1. InPtZn [Imma], +2.4% strain along [001], no Poisson relaxation: PBEsol D(E) averaged from about 0.2 eV below to about 0.2 eV above EF 0.329 states/eV per atom, energy relative to the unstrained structure 5.360 meV/atom, axial stress under uniaxial loading (tensile positive) 4.292 GPa
2. Au5In [Pmm2]: MS2 (remark: doubtful: it includes the strain energy of another functional's geometry) formation energy from the elements -0.04 eV per atom
3. hcp palladium: PBE (remark: without LO-TO splitting) top zone-centre optical mode 207 1/cm
4. Bi5Sb3 [R3m], -0.8% axial strain in the [11-20] direction: r2SCAN+D4 energy relative to the unstrained structure 0.367 meV/atom, axial stress under uniaxial loading (tensile positive) -0.458 GPa
5. SnSi4Ge5 [I-4], +0.5% uniaxial strain along [001]: AM05 direction-averaged hole mass mh (harmonic mean) 0.124 mₑ
6. cubic chromium mononitride: r2SCAN (remark: not the ground state) D(E) averaged from about 0.2 eV below to about 0.2 eV above EF 0.298 states/eV per atom, mean magnitude of the group velocity on the Fermi surface 2.767 10⁵ m/s, spin polarization around the Fermi energy 72.98 %, maximum local spin moment 2.871 μ_B [experiment: ordered moment 2.4 μB (for Cr, in the orthorhombic phase below the Néel point, by neutron diffraction)]
7. NbZrO4 [Pc]: PBE volume 11.2 Å3/atom
8. BaCaCd4Sb4 [P2/m]: PET-OMat-S (machine-learned potential) G_VRH 15.47 GPa, aggregate Young's modulus Y (VRH) 40.63 GPa
9. MoSe2 (molybdenum diselenide), atomically thin sheet, +1.2% in-plane uniaxial strain perpendicular to the shortest lattice vector: PET-OMat-S (machine-learned potential) (remark: without LO-TO splitting) top zone-centre optical mode 345 1/cm
10. GeSiCSn [P3m1]: PBE volume 19.4 Å3/atom
11. trigonal GST-147, biaxial ε∥ = -2.4%, (0001) plane: rVV10 minimum optical phonon frequency ω_min at the Γ point (imaginary modes negative) 16.25 1/cm
12. α-magnesium dichloride: revPBE+D3 bulk modulus K 25 GPa